Calculated properties

Task: estimate the HSE06@PBE result for cubic HfO2 [Fm-3m].
Answer: calculated minimum direct energy gap 5.540 eV
When HfO2 (phase not stated) is measured, the smallest direct gap is 5.9 eV.

Task: estimate the GW (G₀W₀@PBE) result for 4H-silicon carbide [P6₃mc] (+1.5% (0001) biaxial strain).
Answer: calculated minimum direct energy gap 4.295 eV
In experiments on unstrained SiC (cubic, F-43m), the smallest direct gap is 6.0 eV (300 K).

Task: estimate the PBE+D3(BJ) result for AlGa₃P₃As [Cm] (+3% (001) biaxial strain).
Answer: calculated minimum direct energy gap 0.966 eV

Task: estimate the r²SCAN result for a freestanding sheet of BiSbSeTe₂ (uniaxially strained in-plane by +3%, normal to a shortest lattice vector).
Answer: calculated minimum direct energy gap 0.983 eV

Q: What does PBE0 give for epsilon-indium sulfide (+2.4% (0001) biaxial strain) (remark: doubtful: the step to a band edge, which was taken from another method's bands, may not hold here)?
A: The calculated minimum direct energy gap is 1.821 eV.
As measured, unstrained In2S3 (β, tetragonal, spinel type, I41/amd) has a smallest direct gap of 2.03 eV.

Task: estimate the GGA-PBEsol result for Zr₂SrBaO₆ [Imm2] (pressurized to 8 GPa).
Answer: calculated minimum direct energy gap 3.644 eV

Task: estimate the GW (G₀W₀@PBE) result for GaAlAs2 [P-4m2] (-3% biaxial strain in the (001) plane).
Answer: calculated minimum direct energy gap 1.934 eV

Task: estimate the GGA-PBEsol result for Zn₂PbSeTe₂ [Imm2].
Answer: calculated minimum direct energy gap 1.051 eV

Q: What does GGA-PBE give for HfAl₂CaO₆ [R32]?
A: The calculated minimum direct energy gap is 3.860 eV.

Q: What does HSE06@PBE give for SnCdO₂ [P4mm] (same cell size and shape as MgSnO₂)?
A: The calculated minimum direct energy gap is 1.542 eV.

Task: estimate the GW (G₀W₀@PBE) result for yttrium scandate (YScO₃) [R32].
Answer: calculated minimum direct energy gap 6.437 eV

Task: estimate the GW (G₀W₀@LDA) result for K2PtC2 [P-3m1].
Answer: calculated minimum direct energy gap 1.752 eV

Task: estimate the HSE06@PBE result for rock-salt sodium hydride ([001] axis strained by +2.4%, remaining dimensions unchanged).
Answer: calculated minimum direct energy gap 5.744 eV

Q: What does B3LYP give for MgBe₃S₂Te₂ [R3m]?
A: The calculated minimum direct energy gap is 3.090 eV.

Task: estimate the HSE06@PBE result for MoWS₂Se₂ [P6̄m2] (+1.5% (0001) biaxial strain).
Answer: calculated minimum direct energy gap 1.036 eV
When MoWS2Se2 (alloy, P63/mmc) is measured, the optical gap is 1.74 eV (nanostructure, UV-Vis absorbance).

Task: estimate the LAK result for Pb3SnTi2O9 [Cmmm].
Answer: calculated minimum direct energy gap 2.992 eV

Task: estimate the GLLB-SC result for GeBiSb₃Te₇ [P3m1] (+1% (0001) biaxial strain).
Answer: calculated minimum direct energy gap 0.380 eV

Q: What does HSEsol give for InGaSe2 [P-6m2]?
A: The calculated minimum direct energy gap is 1.057 eV.

Task: estimate the PBE0@PBE result for a freestanding sheet of Pb₂SSe.
Answer: calculated minimum direct energy gap 2.316 eV

Q: What does HSE give for indium monotelluride (InTe) [C2/m] (remark: doubtful: the step to a band edge, which was taken from another method's bands, may not hold here)?
A: The calculated minimum direct energy gap is 0.697 eV.
When InTe (I4/mcm) is measured, the band gap is 0.22 eV (polycrystal, optical absorption).

Q: What does HSE06@PBE give for KInSe2 [I-42d] (-1% biaxial strain in the (001) plane)?
A: The calculated minimum direct energy gap is 2.196 eV.
Experiment gives KInSe2 (C2/c) an optical gap of 2.71 eV (at an unstated temperature, from a Tauc plot of absorption, on a film).

Q: What does SCAN give for a freestanding sheet of gallium telluride (GaTe)?
A: The calculated minimum direct energy gap is 2.195 eV.

Task: estimate the HSE result for HgZnSe2 [P3m1] (-1.6% biaxial strain in the (10-10) plane).
Answer: calculated minimum direct energy gap 0.785 eV

Task: estimate the GW (G₀W₀@PBE) result for barium titanate (BaTiO₃) [Amm2] (-1.6% (001) biaxial strain).
Answer: calculated minimum direct energy gap 3.966 eV
As measured, unstrained BaTiO3 (tetragonal, P4mm) has a smallest direct gap of 3.13 eV (single crystal, 298 K, from k^2 extrapolation, optical absorption edge).